First-principles data

Crystal; Space group; Case; measured; Functional; Remark; Result
Hf2TiGeO8; Cm, #8; -; -; r²SCAN; -; formation energy from the elements -3.15 eV/atom
NbMoTe4; -; sheet, -0.5% biaxial strain in its plane; -; GGA-PBEsol; -; theoretical band gap Eg 0.00 eV
BiSc3O6; R3, #146; -; -; GGA-PBE; -; "calculated density 5.665 g cm⁻³; mean nearest-neighbour distance 2.108 Å; cell length a 5.541 Å; c 14.55 Å; average of the 6 shortest interatomic distances from the Sc site 2.147 Å"
CdHgSSe; R3m, #160; P = 2 GPa; -; GGA-PBE; without LO-TO splitting; highest phonon wavenumber at q = 0 (without LO–TO splitting) 247 cm-1
Ta2RuNiSi2; R-3m, #166; with the lattice vectors of Hf2RuNiSi2; -; GGA-PBEsol; -; near-Fermi-level density of states (DOS, window half-width ≈ 0.2 eV) 0.471 states/eV per atom
CaCoNiP2; I-4m2, #119; -; -; GGA-PBEsol; -; magnetic moment per atom 0.13 μB per atom
VNbAs2Cl2; P2/m; +3% biaxial strain in the (010) plane, other dimensions held; -; r²SCAN; -; magnetic moment per atom 0.00 μB per atom
WMoSe3Te; -; sheet, -1.5% uniaxial strain along a shortest lattice vector; -; GGA-PBEsol; -; "strain energy Es 2.815 meV per atom; uniaxial stress (tension positive) -1.809 N/m"
Al3InN4; P63mc, #186; ε_biax = +1% in the (0001) plane; -; PET-OMat-S (machine-learned potential); -; "strain energy Es 2.669 meV per atom; average in-plane stress (tensile positive) 3.552 GPa"
Sn4C3Ge; Amm2; -; -; r²SCAN; -; formation energy from the elements 0.77 eV/atom
HfTi2N2O; I4mm; -1.5% biaxial strain in the (001) plane; -; LDA; -; atomic volume 9.7 Å³ per atom
Au3AgIn; P3m1, #156; ε_biax = -1% in the (0001) plane; -; LDA; -; atomic volume 19.1 Å³ per atom
SnGeSe2; P4/mmm, #123; -; -; MACE-MPA-0 (machine-learned potential); -; atomic volume 25.2 Å³ per atom
ScTaB2; Pmn21; +0.75% uniaxial strain along [010]; -; GGA-PBEsol; -; "first-shell Ta bond distance (max.) 2.614 Å; mean ε_trans -0.149 %"
Cu2ZnSiO4; P-3m1, #164; -; -; GGA-PBE; -; formation energy from the elements -0.98 eV/atom
TlCu7O4; C2/m, #12; -; -; MACE-MPA-0 (machine-learned potential); -; K0 72 GPa
InAlB2As4; R3m, #160; -; -; GGA-PBE; -; formation energy from the elements 0.11 eV/atom
V2WMoS8; P-6m2, #187; -; -; r²SCAN; -; "near-Fermi-level density of states (DOS, window half-width ≈ 0.4 eV) 0.150 states/eV per atom; spin polarization around the Fermi energy -34.97 %; largest on-site spin moment 0.934 Bohr magnetons"
face-centered cubic copper; -; -; bulk modulus = 140 GPa (fcc); EAM (force field); -; K0 138 GPa
CaCdZn2O4; Amm2, #38; -; -; r²SCAN; -; hole effective mass mh* harmonically averaged over directions 0.737 m_e
antifluorite magnesium stannide; Fm-3m, #225; -; volume = 25.73 Å³/atom (diffraction); PET-MAD-S 1.6+D3(BJ) (machine-learned potential); -; atomic volume 25.1 Å³ per atom
B2 cesium iodide; -; -; shear modulus = 7.28 GPa (CsCl type, 295 K, Hill average of measured single-crystal constants, ultrasonic pulse), Young's modulus = 18 GPa (cubic, 293 K, polycrystal average from single-crystal data), C11 = 24.46 GPa (CsCl type, single crystal, 298 K, adiabatic), C12 = 6.61 GPa (CsCl type, single crystal, 298 K, adiabatic), C44 = 6.2 GPa (single crystal, 298 K, adiabatic); GGA-PBEsol; -; "arithmetic mean of the Voigt and Reuss shear moduli 7.90 GPa; VRH-averaged elastic modulus E 19.66 GPa; elastic constant C11 24.95 GPa; elastic constant C12 6.75 GPa; elastic constant C44 7.19 GPa"
hexagonal close-packed platinum; -; -; Pt (Fm-3m): volume = 15.08 Å³/atom (diffraction); AM05; -; atomic volume 15.0 Å³ per atom
tetragonal β-bismuth oxide; -; -; -; MS2; doubtful: it includes the strain energy of another functional's geometry; total energy with respect to the P21/c structure 18.48 meV per atom